First-principles data

We ran DFT (PBE) on half-Heusler TiCoSb (110) (F-43m) (6.2 Å film) (remark: doubtful: the gap is so narrow that the bands may be crossed or inverted) and found that its calculated E_g (direct) is 0.045 eV.
When MgCdTe2 (11-20) (R3m) (11.6 Å film) is calculated with PBE+D3, the calculated E_g (direct) is 1.724 eV.
We ran HSE06@PBE on PbSeO3 (P21/m) and found that its calculated E_g (direct) is 3.897 eV. Experiment gives it a band gap of 3.17 eV.
We ran vdW-DF-C09 on Li2TaNbO6 (11-20) (R-3) (7.7 Å film) and found that its calculated E_g (direct) is 2.724 eV.
When the (11-20) surface of Cd2PI (R3m) (6.5 Å film) is calculated with HSE06@PBE, the calculated E_g (direct) is 2.361 eV.
We ran hybrid DFT (HSE06) on Sc2O3 (100) (C2/m) (11.3 Å film) and found that its calculated E_g (direct) is 5.481 eV. When bulk Sc2O3 (bixbyite, Ia-3) is measured, the band gap is 6.3 eV.
We ran HSE06@PBE on GeSi3 (100) (P2/m) (12.8 Å film, hydrogen-capped) and found that its calculated E_g (direct) is 1.631 eV.
We ran hybrid DFT (HSE06) on SnGe2Se3 (11-20) (P3m1) (4.0 Å film) and found that its calculated E_g (direct) is 1.882 eV.
We ran HSE06@PBE on Sn2GeSeTe2 (P21/m) (remark: doubtful: the step to a band edge, which was taken from another method's bands, may not hold here) and found that its calculated E_g (direct) is 0.395 eV.
When Sc2InGaN4 (P21/m) is calculated with DFT (PBEsol), the calculated E_g (direct) is 1.371 eV.
When a two-dimensional crystal of In2SeS (P63mc) (2 layers) is calculated with r2SCAN+D3(BJ), the calculated E_g (direct) is 1.659 eV.
When WMoO6 (Amm2) is calculated with rev-vdW-DF2, the calculated E_g (direct) is 0.932 eV.
We ran DFT (PBE) on In2MoO6 (001) (P42/mnm) (14.4 Å film) and found that its calculated E_g (direct) is 1.121 eV.
We ran DFT (PBEsol) on OsSb2 (Pnnm) and found that its calculated E_g (direct) is 0.774 eV.
When the (100) surface of alpha-MgH2 (P42/mnm) (11.3 Å film) is calculated with DFT (PBE), the calculated E_g (direct) is 3.579 eV.
When the (11-20) surface of CdZnTe2 (P3m1) (6.7 Å film) is calculated with hybrid DFT (HSE06), the calculated E_g (direct) is 2.688 eV.
When SrSi2 (P4132) is calculated with LAK (remark: doubtful: the gap is so narrow that the bands may be crossed or inverted), the calculated E_g (direct) is 0.052 eV. As measured, it has a smallest direct gap of 0.04 eV (polycrystal, interband onset in infrared optical conductivity).
When the (110) face of diamond (C) (13.8 Å film, hydrogen-capped) is calculated with DFT (PBEsol), the calculated E_g (direct) is 2.030 eV. Experiment gives bulk C (diamond, Fd-3m) a smallest direct gap of 7.12 eV (natural diamond, onset of direct absorption, optical absorption).
We ran PBE+D3 on a two-dimensional crystal of monoclinic InSe (C2/m) (4 layers) and found that its calculated E_g (direct) is 1.356 eV. When bulk InSe (rhombohedral, R3m) is measured, the smallest direct gap is 1.35 eV.
When a sheet of InSbSTe2 (R3m) (2 layers) is calculated with HSE06@PBE, the calculated E_g (direct) is 1.232 eV.
We ran DFT (PBEsol) on zinc-blende ZnS (110) (F-43m) (13.3 Å film) and found that its calculated E_g (direct) is 2.316 eV. As measured, bulk ZnS (zincblende, F-43m) has a band gap of 3.66 eV (300 K, direct).
We ran DFT (r2SCAN) on a sheet of 1T-HfS2 (P-3m1) (2 layers) and found that its calculated E_g (direct) is 2.379 eV.
When Ga3PAs2 (11-20) (P3m1) (7.9 Å film) is calculated with PBE0@PBE, the calculated E_g (direct) is 2.861 eV.
We ran DFT (PBE) on InGaO3 (0001) (R-3) (4.8 Å film) and found that its calculated E_g (direct) is 1.311 eV. In experiments on bulk InGaO3 (β-Ga2O3 type, C2/m), the band gap is 3.3 eV (approximate).